Within vdW-DF2, Hg₂SiS₄ in I-42m, #121 is found to have a calculated lowest direct band-gap energy E_dir of 1.419 eV.

BaGe6 in Cmcm was studied in DFT-PBEsol, where its average volume per atom equals 23.4 Å³ per atom. Experiment gives it a volume of 22.73 Å³/atom (293 K, diffraction).

Pt₅Zn₃ in R-3m, #166 was studied in MACE-MPA-0 (machine-learned potential), where its heat of formation equals -0.39 eV atom⁻¹.

Within DFT-r2SCAN, Li₆PS₅Cl argyrodite is found to have an average volume per atom of 20.4 Å³ per atom.

Within WC, CrVZrN3 in P3m1 is found to have a magnetic moment of 0.38 μB per atom.

Os2Sb2TeS in P-1 was studied in MACE-MPA-0+D3(BJ) (machine-learned potential), where its average volume per atom equals 20.2 Å³ per atom.

Within DFT-PBEsol, W₃Ir₂Ni in P4/mmm, #123 is found to have a density of states within about 0.2 eV of the Fermi energy of 0.655 states/eV per atom, a Hill-averaged shear modulus G_H of 168.0 GPa, a VRH Young's modulus of 431.4 GPa, an elastic stiffness c11 of 656.7 GPa, an elastic stiffness c12 of 116.7 GPa and an elastic stiffness c13 of 238.5 GPa.

CoPtPb8 in C222 was studied in DFT-PBEsol, where its density of states within about 0.2 eV of the Fermi energy equals 0.607 states/eV per atom.

Sr2NiPdS4 in C2/m (on the lattice of Sr2NiPdSe4) was studied in DFT-HSE06, where its calculated lowest direct band-gap energy E_dir equals 1.958 eV.

Nb₃MoAl₂C₂ in P3m1, #156 was studied in DFT-HSE06, where its density of states within about 0.2 eV of the Fermi energy equals 0.302 states/eV per atom, its Hill-averaged shear modulus G_H equals 126.9 GPa, its VRH Young's modulus equals 312.9 GPa, its elastic stiffness c11 equals 345.6 GPa, its elastic stiffness c12 equals 91.82 GPa and its elastic stiffness c13 equals 142.7 GPa.

Within DFT (LDA), Cu in Fm-3m (-1.5% uniaxial strain along [001]) is found to have an average volume per atom of 10.9 Å³ per atom. In experiments on unstrained Cu (Fm-3m), the volume is 11.79 Å³/atom (293 K, diffraction).

Within SevenNet-0 (machine-learned potential), RbKSrCr₂O₈ in R3m, #160 (biaxially strained by +3% in the (0001) plane) is found to have an average volume per atom of 17.1 Å³ per atom.

CoPt₆Ni in P4/mmm, #123 was studied in PBEsol+DMFT, where its max. long-lived d moment (PM state) equals 1.688 μB, its largest instantaneous d-shell magnetic moment equals 1.958 μB and its quasiparticle mass enhancement 1/Z equals 2.528.

α-Si3N4 in P31c was studied in DFT-HSE06, where its a-axis lattice constant equals 7.742 angstrom, its c-axis length equals 5.610 angstrom, its ρ_calc equals 3.200 g/cm3, its mean nearest-neighbour (NN) spacing equals 1.724 angstrom, its shortest bond length from Si to its first coordination sphere equals 1.718 angstrom and its longest Si bond length in the first coordination shell equals 1.746 angstrom. Experimentally, it has a = 7.818, c = 5.591 Å (α, single crystal, X-ray diffraction) and a density of 3.2 g/cm³ (α, 300 K).

MoNi₉As₂ in P4/mmm, #123 (biaxially strained by +3.6% in the (110) plane) was studied in r²SCAN+rVV10, where its density of states within about 0.4 eV of the Fermi energy equals 1.011 states/eV per atom.

Sc4BSb2 in I4/mmm (-2% biaxial strain in the (100) plane) was studied in SevenNet-0 (machine-learned potential), where its average volume per atom equals 21.2 Å³ per atom.

Within rVV10, C₁₆H₁₂Se₂ in P2₁, #4 (remark: doubtful) is found to have a reciprocal of the direction-averaged inverse hole effective mass of 3.751 mₑ.

Within DFT-PBEsol, LiYbMn2P2 in P-3m1 (remark: not the ground state; doubtful) is found to have a lowest Γ-point phonon frequency excluding acoustic modes (imaginary reported as negative) of 126.8 cm⁻¹.

AuPd₂Sn₂ in Pmma, #51 was studied in DFT-r2SCAN, where its density of states within about 0.2 eV of the Fermi energy equals 0.369 states/eV per atom.

Ba₂ZrO₂Se₂ in I4/mmm, #139 was studied in DFT-HSE06, where its calculated band gap equals 2.59 eV.

CuN2 in R-3m was studied in DFT (LDA) (remark: without LO-TO splitting), where its ω_max(Γ) equals 363 cm⁻¹.

MnFe₄Pt₃ in Pm, #6 (biaxially strained by -1% in the (001) plane) was studied in SevenNet-0 (machine-learned potential), where its half-trace of the in-plane stress tensor (compression negative) equals -2.136 GPa.

Li₂TiI₆ in P-31m, #162 was studied in CAM-B3LYP, where its calculated band gap equals 4.55 eV.

Within DFT-PBEsol, Mn₃Fe₃Co₂Ni₄ in P2/m, #10 is found to have a density of states within about 0.4 eV of the Fermi energy of 0.861 states/eV per atom, a near-E_F spin polarization of -24.77 % and a maximum site-projected spin moment of 3.154 μB.